Computed values

Task: estimate the PBEsol+SOC result for a tetragonal Pd2PuSi2(100) slab [I4/mmm, tetragonal] (d_slab = 6.1 Å) (remark: not the ground state).
Answer: surface energy γ 1.74 J m-2

Q: What does GGA-PBEsol give for monoclinic NiPd3Si4 [Pm, monoclinic]?
A: The DOS within ~0.4 eV of E_F is 0.289 states/eV per atom.

Task: estimate the HISS+SOC result for monoclinic LaO3Sc [P21/m, monoclinic].
Answer: calculated band gap E_g 6.03 eV
When LaO3Sc (Pnma) is measured, the band gap is 6.0 eV (onset of optical conductivity).

Task: estimate the r²SCAN result for Bi substituting for Nb (site 1 of 2) in HfZrNb2N4 [P3m1] (1 in 8).
Answer: lattice constant a 3.104 angstrom, lattice constant c 11.08 angstrom, ⟨d_NN⟩ (dopant site, 6-fold coordination) 2.428 angstrom and relative change in volume per atom 3.050 %

Task: estimate the GGA-PBEsol result for Lu3In5 [Cmmm].
Answer: cell volume per atom 23.5 Å³ per atom

Task: estimate the r²SCAN result for monoclinic GeSe6Sn5 [C2/m, monoclinic].
Answer: lattice constant a 7.307 angstrom, lattice parameter b 12.63 angstrom, lattice constant c 7.294 angstrom, theoretical density 5.963 g cm⁻³, nearest-neighbor distance averaged over all atoms 2.915 angstrom and ∠(a, c) of the conventional cell 109.4 °

Task: estimate the r²SCAN result for a tetragonal AsSn3Te2(110) slab [I4/mmm, tetragonal] (d_slab = 9.1 Å).
Answer: nearest-neighbor distance averaged over all atoms 2.892 angstrom, vertical distance between the film's topmost and bottommost nuclei 6.397 angstrom and shortest interatomic distance d_min 2.769 angstrom

Q: What does HSE12s give for tetragonal Ge3Pt12Si [P-42m, tetragonal] (remark: doubtful: the cell and its end members may not have kept one structure)?
A: The E_mix (ref. Pt3Ge and Pt3Si, both I4/mcm) is 2.455 meV per atom.

Task: estimate the r2SCAN+rVV10 result for a neutral vacancy on the Cl sublattice (site 3 of 3) in orthorhombic Cl5IRu2 [Amm2, orthorhombic] (32-atom supercell).
Answer: DOS within ~0.4 eV of E_F 0.668 states/eV per atom

Task: estimate the MACE-MPA-0 (machine-learned potential) result for a neutral vacancy on the Zr sublattice (site 2 of 2) in monoclinic C5V2Zr3 [C2/m, monoclinic] (30-site supercell, all Δμ = 0 relative to the elemental phases).
Answer: E_form 6.32 eV

Q: What does optB88-vdW give for monoclinic MoSe6TaW [Cm, monoclinic]?
A: The DOS within ~0.2 eV of E_F is 0.382 states/eV per atom.

Task: estimate the MS-PBEl result for an orthorhombic Mo2PtTi3(010) slab [Cmmm, orthorhombic] (d_slab = 19.9 Å) (remark: doubtful: it includes the strain energy of another functional's geometry).
Answer: surface energy γ 2.26 J m-2

Q: What does GGA-PBEsol give for a neutral Pd antisite on the Y site (8-fold site) in orthorhombic Ir2PdY3 [Cmmm, orthorhombic] (24-atom supercell)?
A: The DOS within ~0.4 eV of E_F is 0.467 states/eV per atom.

Task: estimate the PET-OMAD-S (machine-learned potential) result for a tetragonal B2C2Y(101) slab [I4/mcm, tetragonal] (d_slab = 12.7 Å).
Answer: surface energy γ 1.85 J m-2

Task: estimate the GGA-PBEsol result for a R-Nb2O5(010) slab [C2/m, monoclinic] (d_slab = 3.8 Å).
Answer: VBM depth below vacuum 6.74 eV
In the lab, Nb2O5 (phase not stated) shows an ionisation energy of 7.79 eV.

Q: What does HSE give for monoclinic K6Na6Pt6SbTe11 [Cm, monoclinic]?
A: The lattice constant a is 12.32 angstrom, the lattice parameter b is 11.98 angstrom and the lattice constant c is 12.44 angstrom.

Q: What does SevenNet-0 (machine-learned potential) give for trigonal MgO2Sr [P3121, trigonal]?
A: The cell volume per atom is 15.8 Å³ per atom.

Q: What does GGA-PBEsol give for substitutional Ag on the Pd site (next to 8 Pd, 2 Pt and 2 Rh) in tetragonal Pd6PtRh [P4/mmm, tetragonal] (site fraction 1/24)?
A: The DOS within ~0.4 eV of E_F is 1.602 states/eV per atom.

Task: estimate the GW (G0W0@r2SCAN) result for wurtzite-stannite Cu2HgS4Si.
Answer: calculated largest eigenvalue gap in the neighborhood of the Fermi level 1.050 eV and calculated highest occupied to lowest unoccupied eigenvalue gap 1.050 eV

Q: What does r²SCAN give for orthorhombic AsNiTi [Pnma, orthorhombic]?
A: The lattice constant a is 6.219 angstrom, the lattice parameter b is 3.702 angstrom, the lattice constant c is 7.105 angstrom, the theoretical density is 7.368 g cm⁻³, the nearest-neighbor distance averaged over all atoms is 2.425 angstrom and the shortest interatomic distance d_min is 2.333 angstrom.

Q: What does r2SCAN-L give for cubic CrRh3 [Pm-3m, cubic]?
A: The DOS within ~0.2 eV of E_F is 1.034 states/eV per atom, the mean Fermi speed is 4.745 10⁵ m/s, the near-E_F spin polarization is 26.84 % and the max. atomic spin moment m_s is 2.301 μ_B.

Q: What does HSEsol give for the (110) surface of VW8 [I4/mmm] (19.9 Å film) (remark: doubtful: it includes the strain energy of another functional's geometry)?
A: The surface energy γ is 3.95 J m-2.

Q: What does HSE give for a neutral Sn antisite on the Ge site (site 2 of 7) in monoclinic Ge7Si3Sn6 [Pm, monoclinic] (32-site supercell, all Δμ = 0 relative to the elemental phases) (remark: doubtful: it includes the strain energy of another functional's geometry)?
A: The E_form is -0.09 eV.

Task: estimate the GGA-PBEsol result for cubic Ge2Ni [Fm-3m, cubic].
Answer: DOS within ~0.4 eV of E_F 0.379 states/eV per atom

Task: estimate the HSE result for substitutional Zn on the Ga site in orthorhombic GaLa4Sn3 [Pmm2, orthorhombic] (site fraction 1/4).
Answer: DOS within ~0.4 eV of E_F 0.675 states/eV per atom

Q: What does HSE give for substitutional Sb on the S site (site 2 of 3) in monoclinic CaPS3 [P21/c, monoclinic] (site fraction 1/24)?
A: The calculated largest eigenvalue gap in the neighborhood of the Fermi level is 1.832 eV, the calculated highest occupied to lowest unoccupied eigenvalue gap is 1.099 eV and the net spin magnetisation per cell is 1 μ_B.

Q: What does r²SCAN give for tetragonal CuGdOSe [P4/nmm, tetragonal]?
A: The max. atomic spin moment m_s is 6.912 μ_B.

Q: What does WC give for substitutional Ru on the Cd site in cinnabar CdTe [P3121, trigonal] (site fraction 1/12)?
A: The calculated highest occupied to lowest unoccupied eigenvalue gap is 0.000 eV.

Q: What does GGA-PBEsol give for trigonal CdMg5SSe5 [P31m, trigonal]?
A: The second-order elastic constant C33 is 73.34 GPa, the second-order elastic constant C44 is 13.81 GPa, the largest normal-mode wavenumber at the simulation cell's Brillouin-zone center is 323.8 cm-1, the E_mix (ref. Cd6SSe5 and Mg6SSe5, both P31m) is 3.349 meV per atom, the ν_VRH is 0.364 and the longitudinal acoustic velocity (polycrystalline average) is 4.448 km/s.

Q: What does r²SCAN give for rhombohedral Cl12CsI2Rb [R-3m, rhombohedral]?
A: The ΔH_f is -0.79 eV/atom.

Q: What does DFT-LDA give for S substituting for N (site 3 of 5) in In3Ga2N5 [R3m] (20% S) (remark: doubtful)?
A: The net spin magnetisation per cell is 0.284 μ_B and the max. atomic spin moment m_s is 0.184 μ_B.

Q: What does SevenNet-l3i5 (machine-learned potential) give for substitutional Sb on the Pt site in tetragonal CaO4Pt2 [P42/mmc, tetragonal] (site fraction 1/8)?
A: The substitution energy is -1.81 eV.